## Ru₄U₂Y₃ (space group C2/m, no. 12)
r²SCAN results
magnetic moment per atom: 0.0 μB per atom

## Ba2GaGe (space group Amm2)
r2SCAN+rVV10 results
ΔH_f: -0.6 eV/atom

## S₃SrTe (space group Pna2₁, no. 33)
HSE06 with spin-orbit coupling results
calculated E_g: 1.9 eV

## 6-MnP4 (space group P-1)
HSE06 results
calculated min. direct gap: 1.71 eV
experimental value: band gap 0.54 eV (triclinic 6-layer (6L), single crystal, 300 to 420 K, thermal gap, twice the resistivity activation energy, resistivity vs temperature)

## cubic yttrium oxide, spin-unpolarized
r²SCAN results
cell volume per atom: 15 Å^3/atom
experimental value: Y2O3 (Ia-3): volume 14.87 Å³/atom (diffraction)

## NbNi₂ScSn₂ (space group I4̄2d, no. 122)
TASK results
TASK-calculated energy separation between the lowest direct gap and the fundamental gap: 0.00 eV

## CsNaTe (space group P4/nmm, no. 129)
DD-RSH-CAM results
calculated DD-RSH-CAM band gap: 3.99 eV

## In₂O₅Pb (space group Cmcm, no. 63)
HSE06 results
calculated E_g: 1.6 eV

## AgPS (space group Pnma), (100) surface
the study of adsorption in HSE06 (starting from r2SCAN's structures) results
HSE06-calculated oxygen adsorption energy ΔE_O: 0.91 eV
HSE06-calculated sulfur adsorption energy ΔE_S: 0.71 eV
E_ads(O) − E_ads(S) (HSE06): 0.20 eV

## MoO₆Sc₂ (space group P4₂/mnm, no. 136)
HSE06 results
calculated min. direct gap: 3.08 eV

## zirconium monobromide (space group R3̄m, no. 166), spin-unpolarized
r²SCAN results
cell volume per atom: 26 Å^3/atom
experimental value: ZrBr (R-3m): volume 24.86 Å³/atom (diffraction)

## C₄Hf₅N (space group Immm, no. 71), (105) face
r²SCAN results
electron work function: 3.4 eV

## Ti8N5 (space group P-4m2), dilute Mo solute
r²SCAN results
Mo solution energy E_sol: 1.00 eV
solution enthalpy ΔH_sol of Mo at the solid solubility limit: 1.08 eV
change in supercell volume due to one Mo atom: -0.5 Å³

## reidite (zirconium silicate)
PBE0 results
cell volume per atom: 10 Å^3/atom
experimental value: volume 10.09 Å³/atom (diffraction)

## Ca3Pt8Hg (space group R3m)
r2SCAN+rVV10 results
crystal density: 14.31 g cm⁻³
formation energy ΔE_cp relative to the most competing phases: -28 meV per atom
cohesive energy: 5.52 eV/atom
density of states at the Fermi energy: 0.32 per eV per atom

## Zr2NiAl3 (space group R-3m), (02-21) surface
RPA, on RPBE's structures results
RPA adsorption energy of CO: -1.61 eV

## Al2GeO5 (space group Cmcm)
HSE06 results
calculated E_g: 6.1 eV

## InS₃Sc (space group I4₁/amd, no. 141)
r²SCAN results
ε_∞ (r2SCAN): 6.34

## RhPt (space group R-3m), (10-11) surface
r²SCAN results
electron work function: 5.2 eV

## CaSrZn₂ (space group Pmc2₁, no. 26), (010) face
r²SCAN results
electron work function: 2.7 eV

## B2 TiOs (space group Pm-3m), (221) surface
r²SCAN results
electron work function: 4.1 eV

## BaSn₃ (space group P6₃/mmc, no. 194), (101̄0) face, slab: large
r²SCAN results
r²SCAN ΔE_ads(H): 0.31 eV

## CdMg₂Se₃ (space group Cc, no. 9)
r2SCAN+rVV10, without spin-orbit coupling, over all directions results
conduction-band effective mass: 0.20 m0

## InScSe₃ (space group Fddd, no. 70)
r²SCAN results
ΔH_f: -1.3 eV/atom

## ThSnN (space group P4/nmm)
r²SCAN results
elastic shear modulus: 32 GPa
Young modulus: 84 GPa

## Cr₇Mg₁₆N₂₄Sb (space group Pm, no. 6)
r²SCAN results
ΔH_f: -0.8 eV/atom

## Nb₂O₆Ti (space group P321, no. 150)
r²SCAN results
largest atomic magnetic moment: 0.57 μB
magnetization: 0.23 T
magnitude of the spin polarisation of the Fermi-level density of states: 98 %

## Ti11Se4 (space group C2/m)
r²SCAN results
magnetic moment per atom: 0.0 μB per atom

## Ag₂HgSe₄Sn (space group Pmn2₁, no. 31)
r2SCAN+rVV10 results
elongation of the Wulff polyhedron: 1.4
flatness of the Wulff polyhedron: 1.272
mean specific surface energy of the Wulff polyhedron: 0.33 J/m²
ΔE_f (5 nm particle): -0.186 eV/atom
particle sphericity from the Wulff construction: 0.87

## perovskite-type BEuRh₃, (110) face
r2SCAN+rVV10 results
surface energy γ: 2.2 J/m²

## Mg2GeO4 (space group Fd-3m)
HSE06 results
calculated min. direct gap: 5.24 eV
calculated band-gap energy (incl. SOC): 5.23 eV
experimental value: Mg2GeO4 (spinel, Fd-3m): optical gap 5.1 eV (film, spectroscopic ellipsometry)

## Cu₂S₂Se₂SiZn (space group C2, no. 5), (100) face
HSE06, as a correction to r2SCAN+rVV10 results
HSE06 electron affinity: 3.14 eV